Computed values

CsLiTa2O6 [Amm2] was studied in PBE0@PBE, where its calculated minimum direct energy gap equals 5.664 eV.
Within HSE06@PBE, an atomically thin sheet of GaTe (gallium(II) telluride) (uniaxially strained in-plane by +6%, normal to a shortest lattice vector, remaining dimensions unchanged) is found to have a calculated band-gap energy of 1.5 eV.
YAlO3 [R32] was studied in MACE-MPA-0+D3(BJ) (machine-learned potential), where its elastic constant C44 equals 73.96 GPa, its Hill-averaged Poisson ratio equals 0.311, its longitudinal sound velocity vl (polycrystalline) equals 7.773 km/s, its transverse wave speed cT in a polycrystalline solid equals 4.074 km/s and its Debye temperature (elastic) equals 600.9 K. Experiment gives YAlO3 (perovskite structure, Pnma) a longitudinal speed of sound of 8.12 km/s (polycrystal) and a transverse speed of sound of 4.57 km/s (polycrystal).
BiScO3 (bismuth scandate) [Pm-3m] was studied in LAK, where its atomic volume equals 14 Å³/atom. Experiment gives BiScO3 (C2) a volume of 13.73 Å³/atom (diffraction).
VFeIrGe [F-43m] was studied in optB86b-vdW (remark: not the ground state), where its calculated band-gap energy equals 0.0 eV.
L12 Ni3Fe [Pm-3m] was studied in PET-OMat-S (machine-learned potential) (remark: without LO-TO splitting), where its top zone-centre optical mode equals 278 cm-1.
Li2BiSbO6 [R3] (+1.6% biaxial strain in the (0001) plane) was studied in PBEsol, where its atomic volume equals 12 Å³/atom.
VSnS3Se [P3m1] (+1.2% shear strain between [11-20] and [1-100]) was studied in r2SCAN, where its N(E) within ~0.2 eV of EF equals 0.231 states/eV per atom, its spin polarization P close to the Fermi level equals 85.52 % and its largest single-site spin moment (m_max) equals 1.341 Bohr magnetons.
MnCo4Ni3 [P-4m2] was studied in PBE, where its spin polarization P close to the Fermi level equals -47.90 % and its largest single-site spin moment (m_max) equals 3.030 Bohr magnetons.
Within PBE, Li2TaNbO6 [R3] (remark: without LO-TO splitting) is found to have a top zone-centre optical mode of 870 cm-1.
Within MACE-MPA-0 (machine-learned potential), LaAg2In [Fm-3m] (+0.75% biaxial strain in the (110) plane) is found to have a strain energy of 0.608 meV atom⁻¹ and an average in-plane normal stress (+ tensile, − compressive) of 0.530 GPa.
Within PBE, LiBiO3 [R-3c] (-2% biaxial strain in the (0001) plane) is found to have a strain energy of 6.730 meV atom⁻¹ and an average in-plane normal stress (+ tensile, − compressive) of -4.263 GPa.
Within PBEsol, TiNiSi2 [P4/mmm] is found to have an atomic volume of 12 Å³/atom.
An atomically thin sheet of MnMgSSe was studied in HSE06 (remark: not the ground state; doubtful), where its electron affinity (EA) equals 3.4 eV.
Within MACE-MPA-0 (machine-learned potential), SnTiSe4 [P-3m1] (remark: doubtful: it includes the strain energy of another functional's geometry) is found to have a heat of formation of -0.5 eV/atom.
Within r2SCAN, WMo [R-3m] (under an applied pressure of 6 GPa) is found to have a N(E) within ~0.2 eV of EF of 0.688 states/eV per atom and an average electron speed at the Fermi level of 7.252 10⁵ m/s.